DFT results

[r2SCAN+rVV10] Ba3LaSb3 (Cc): formation energy = -1.38 eV per atom
[r2SCAN+U] KTi2F7 (C2): formation energy = -3.56 eV per atom
[GGA-PBE] K2CuVSe4 (Fddd): formation energy = -0.91 eV per atom
[r2SCANh] Mg3ZnSe4 (P-43m): formation energy = -1.34 eV per atom
[r²SCAN] ScNiC (P42/mmc): formation energy = -0.46 eV per atom
[r²SCAN] Ca2Co11Ni6 (R-3m): formation energy = 0.03 eV per atom
[DFT-LDA] Ru2Be (Fddd): formation energy = -0.12 eV per atom
[PBE+D3] Li2CuO2 (Immm): formation energy = -1.44 eV per atom [expt.: formation enthalpy -778.2 kJ/mol (powder, 298 K, oxide melt drop solution calorimetry)]